Q: What does DFT-PBEsol give for a P atom occupying a Se lattice site (PSe) in a sheet of molybdenum diselenide (MoSe₂) (12.5% P doping) (remark: doubtful)?
A: The work function Φ is 5.47 eV.

Task: estimate the r2SCANh result for a neutral O interstitial (Oᵢ) in Al₂InP₂As [P3m1, #156] (24 atoms/cell).
Answer: calculated maximum bandgap in the neighbourhood of the Fermi energy 1.979 eV and calculated energy gap between occupied and unoccupied states 1.979 eV

Task: estimate the DFT-HSE06 result for the (110) surface of SnLi₂Pb [Fm-3m, #225] (7.4 Å thick layer).
Answer: work function Φ 4.24 eV

Task: estimate the DFT-PBEsol result for the (010) surface of double perovskite TiLa₂MgO₆ (5.6 Å thick layer).
Answer: E_vac − E_VBM 5.25 eV

Task: estimate the rev-vdW-DF2 result for BiSnSbTe₄ [P2₁/m, #11] (remark: doubtful: the gap is so narrow that the bands may be inverted).
Answer: conduction-band effective mass 0.10 m0

Task: estimate the rVV10 result for a two-dimensional (2D) nanosheet of TaHfS₂Te₂ [P2/m, #10] (thickness of 2 layers).
Answer: average DOS within approximately ±0.2 eV of the Fermi level 0.530 states/eV per atom

Q: What does revPBE give for the (11-20) surface of WP [P-6m2] (9.6 Å film)?
A: The work function Φ is 4.42 eV.

In experiments on AuCu3 (Pm-3m), the volume is 13.08 Å³/atom (diffraction).
Q: What does MACE-MPA-0 (machine-learned potential) give for L12 AuCu3 [Pm-3m]?
A: The atomic volume is 13.6 Å³ per atom.

Task: estimate the DFT-PBEsol result for the (001) surface of rhodium germanide (RhGe) [Pnma, #62] (6.5 Å thick layer).
Answer: γ_surf 1.79 J m⁻²

Task: estimate the DFT-PBEsol result for a neutral missing Zn atom (VZn) (site 3 of 3) in Zn₃Cd₂S₅ [Cm, #8] (30 atoms/cell) (remark: doubtful: the moment doesn't fit the electron count, so bands are partly filled on this k-mesh).
Answer: calculated maximum bandgap in the neighbourhood of the Fermi energy 1.339 eV and calculated energy gap between occupied and unoccupied states 0.000 eV

Task: estimate the DFT-PBEsol result for the (100) surface of Ti₅C₂N₃ [C2/m, #12] (13.4 Å thick layer).
Answer: ⟨d_NN⟩ 2.039 Å, height difference between the highest and lowest nuclei in the film 12.74 Å and minimum nearest-neighbour distance 1.940 Å

Q: What does MACE-MPA-0+D3(BJ) (machine-learned potential) give for a sheet of W2MoS6 [Cm] (2 layers)?
A: The cleavage energy is 0.51 J m⁻².

Task: estimate the DFT-PBE result for the (111) surface of face-centered cubic cobalt (10.2 Å thick layer).
Answer: ⟨d_NN⟩ 2.447 Å, height difference between the highest and lowest nuclei in the film 8.039 Å and minimum nearest-neighbour distance 2.437 Å

Task: estimate the DFT (LDA) result for a two-dimensional (2D) nanosheet of SiH [P-3m1, #164] (thickness of 2 layers).
Answer: E_vac − E_CBM 3.28 eV

Task: estimate the DFT-HSE06 result for the (100) surface of GaAl₂As₃ [I-4m2, #119] (8.0 Å thick layer).
Answer: calculated band gap 1.77 eV

As measured, VO2 (P21/c) has a work function of 4.81 eV.
Q: What does DFT-PBE give for the (001) surface of rutile vanadium dioxide (4.3 Å thick layer)?
A: The work function Φ is 4.93 eV.

Q: What does DFT-PBE give for the (010) surface of SnSiO₄ [Cmmm, #65] (9.8 Å thick layer)?
A: The E_vac − E_VBM is 6.98 eV.

Q: What does DFT-PBE give for the (010) surface of InSb₃Se₂Te₄ [Cm, #8] (6.3 Å thick layer)?
A: The ⟨d_NN⟩ is 2.727 Å, the height difference between the highest and lowest nuclei in the film is 4.571 Å and the minimum nearest-neighbour distance is 2.517 Å.

In the lab, HAlO2 (boehmite, Cmcm) shows a mean surface energy of 0.5 J/m² (surface enthalpy).
Task: estimate the PET-MAD-S 1.6 (machine-learned potential) result for the (010) surface of diaspore (HAlO₂) [Pnma, #62] (5.7 Å thick layer).
Answer: γ_surf 1.59 J m⁻²

Task: estimate the DFT-r2SCAN result for a Cu atom occupying a Ge lattice site (CuGe) in Ru₂GeSi [P4/mmm, #123] (substituted fraction x = 1/8) (remark: doubtful: it includes the strain energy of another functional's geometry).
Answer: ΔE_sub 0.20 eV

Task: estimate the DFT (LDA) result for 2H-niobium disulfide.
Answer: average DOS within approximately ±0.2 eV of the Fermi level 0.872 states/eV per atom

Task: estimate the SevenNet-l3i5 (machine-learned potential) result for the (11-20) surface of FeMgB₄ [P6/mmm, #191] (9.0 Å thick layer).
Answer: γ_surf 1.49 J m⁻²

Q: What does SevenNet-0 (machine-learned potential) give for a neutral missing In atom (VIn) in AlIn₂As₃ [I-4m2, #119] (30-atom supercell, elemental reference states)?
A: The E_f is 1.81 eV.

Q: What does DFT-r2SCAN give for the (010) surface of tantalum pentoxide (Ta₂O₅) [Cmmm, #65] (6.4 Å thick layer)?
A: The E_vac − E_VBM is 5.85 eV.